Calculated properties

Compound	Space group	Theory	V/N [Å^3/atom]	experiment
monoclinic BIr3Y	Pc, No. 7	DFT-r2SCAN	15.1	-
monoclinic Ag3As6InO24PbZn4	C2, No. 5	DFT-r2SCAN	12.7	-
hexagonal C2CuNb4	P63/mmc, No. 194	DFT-r2SCAN	14.0	-
orthorhombic AgBa	Cmcm, No. 63	DFT-PBEsol	34.2	AgBa (Pnma): volume = 35.86 Å³/atom (diffraction)